Computed values

Ir3Ge (iridium germanide) [I4/mcm, No. 140], (101) slab, 4.4 Å film
functional: TM
WF: 4.97 eV

BaH4O2Br2 [C2/c], neutral O vacancy, 36-atom cell
functional: HSE06
calculated largest gap near EF: 5.750 eV
calculated E_gap (HOMO-LUMO): 5.750 eV

Ta3MoSi2 (tantalum molybdenum silicide) [Fmm2, No. 42]
functional: r2SCAN
unit-cell edge length a: 5.042 Å
cell parameter along the b axis: 8.603 Å
lattice constant c: 8.649 Å
density: 12.30 g/cm3
mean distance to the closest neighbouring atom: 2.579 Å
shortest interatomic contact: 2.521 Å

As1 Ga2 N1 [R3m, No. 160]
functional: r2SCAN
N(E) within ~0.2 eV of EF: 0.109 states/eV per atom

As6 B1 Ga4 In1 [P-4m2, No. 115], Sn substitutional on In, 1 in 4
functional: r²SCAN+rVV10
ΔE_sub: 1.12 eV

Cs2PbBr4 [C2/m]
functional: r2SCAN
remark: doubtful
me*: 0.69 m0

MgAg5Zn2 intermetallic [I4/mcm, No. 140]
functional: PBEsol
N(E) within ~0.4 eV of EF: 0.262 states/eV per atom

SnPt2Se6 [P-31m]
functional: optB88-vdW
remark: doubtful
me*: 0.54 m0

Zr4Zn2S (zirconium zinc sulfide) [C2/m, No. 12], (100) slab, 8.9 Å film
functional: PBEsol
N(E) within ~0.2 eV of EF: 1.095 states/eV per atom

Ti3Nb3Ge4 (titanium niobium germanide) [C2, No. 5], Sb substitutional on Ge (site 2 of 3), 1 in 12
functional: r²SCAN+SOC
N(E) within ~0.4 eV of EF: 0.420 states/eV per atom

ordered In0.5Al0.5P [Pm, No. 6], Se substitutional on P (site 1 of 6), 1 in 12
functional: r2SCAN
ΔE_sub: 0.59 eV

stannite Cu2ZnGeS4, Cd substitutional on Zn, 1 in 5
functional: HSE12s+SOC
calculated largest gap near EF: 1.979 eV
calculated E_gap (HOMO-LUMO): 1.979 eV
experimental value: undoped Cu2ZnGeS4 (stannite, I-42m): band gap = 2.25 eV (300 K, direct)

NpCl3 (neptunium chloride) [P6_3/m, No. 176], (0001) slab, 4.2 Å film
functional: PBEsol
surface energy σ: 0.14 J/m²

beta-W
functional: PBEsol
volume per atom: 16.0 Å³/atom
experimental value: volume = 16.42 Å³/atom (diffraction)

Cs3OsO4 [I4/mmm], neutral Cs vacancy (4-fold site), 32-atom cell
functional: HSE06
N(E) within ~0.4 eV of EF: 0.007 states/eV per atom
net spin magnetisation per cell: 3 μ_B
largest atomic spin magnetic moment: 0.425 μ_B

CoInAgCu2 intermetallic [Cmcm, No. 63]
functional: PBEsol
magnetic moment per atom: 0.33 μB/atom